Simulation summary

Crystal & Space group & System & observed & Functional & Volume [Å³ per atom] \\
\hline
GdFeO3-type barium zirconium sulfide & - & - & - & PBEsol & 23.5 \\
PbSnP2 & R3m & - & - & PBE+D3(BJ) & 30.5 \\
rhombohedral ordered Sn0.5Ge0.5 & R-3m, #166 & uniaxially strained by +0.75% along [11-20] & - & GFN1-xTB (tight binding) & 28.5 \\
HgTe & F-43m & - & volume = 33.70 Å³/atom (diffraction) & PBEsol & 35.6 \\
cuprite cuprous oxide & - & +2.4% isotropic strain within the (110) plane & unstrained Cu2O (Pn-3m): volume = 12.97 Å³/atom (diffraction) & PET-MAD-S 1.6 (machine-learned potential) & 12.8 \\
monoclinic Hf2TiN3 (hafnium titanium nitride) & C2/m, #12 & - & - & PET-OMAD-S (machine-learned potential) & 10.7 \\
hexagonal WMoS2Se2 & P-6m2, #187 & uniaxially strained by -1% along [1-100] & - & PBE+D3(BJ) & 18.3 \\
rhombohedral ordered In0.5Ga2.5P2 & R3m, #160 & - & - & SevenNet-0 (machine-learned potential) & 22.2 \\